Measurements on Co (P63/mmc) at ambient pressure find an ordered moment of 1.71 μB (powder, for Co). We ran DFT (LDA) on α-Co (P63/mmc, #194) (pressurized to 10 GPa) and found that its density of states within about 0.2 eV of the Fermi level is 0.915 states/eV per atom, its spin polarisation near the Fermi level is -43.98 % and its largest spin moment on one atom is 1.550 μB.
We ran rev-vdW-DF2 on N8 W3 (Cmmm, #65) (-0.5% (100) biaxial strain) and found that its volume is 12.0 Å³/atom.
When As1 Ga1 In4 P4 (Cm, #8) (+2% (001) biaxial strain) is calculated with DFT-PBEsol, the volume is 25.2 Å³/atom.
When Ag2 Al1 Co1 (P4/mmm, #123) (pressurized to 6 GPa) is calculated with rev-vdW-DF2 (remark: doubtful), the density of states within about 0.2 eV of the Fermi level is 0.578 states/eV per atom.